Crystal; Space group; System; Method; Volume [Å³ per atom]; experiment
BiP6; C2/m; +1% uniaxial strain along [001]; GGA-PBEsol; 18.5; -
VMo2CrN4; No. 164; -; DFT-LDA; 8.9; -
CaCu3Pt4O12; No. 204; -; MACE-MPA-0 (machine-learned potential); 11.0; volume = 10.50 Å³/atom (diffraction)
β-Mg2P2O7; C2/m; -0.8% biaxial strain in the (001) plane; GGA-PBEsol; 10.6; unstrained Mg2P2O7 (C2/m): volume = 10.69 Å³/atom (diffraction)
chalcopyrite CuGaTe2; I-42d; -1.6% biaxial strain in the (001) plane; GGA-PBE; 27.8; -
CsLaAu4O8; No. 82; -; GGA-PBEsol; 14.8; -
Ba2CaPb3O9; No. 164; -; SevenNet-0 (machine-learned potential); 16.1; -
InGaSe2; No. 156; -; PET-OMAD-S+D3(BJ) (machine-learned potential); 25.2; -